Simulation summary

ThOTe (space group P4/nmm) was studied in BLYP (remark: it relaxed far from the starting structure), where its formation energy from the elements equals -2.74 eV per atom.
Within PBEsol with ACBN0's U's, ZnSb2O6 (space group P42/mnm) (on the r2SCAN structure) is found to have a calculated bandgap energy of 2.48 eV. Measurements on it find a band gap of 3.31 eV (single crystal, 295 K, UV-vis absorption edge).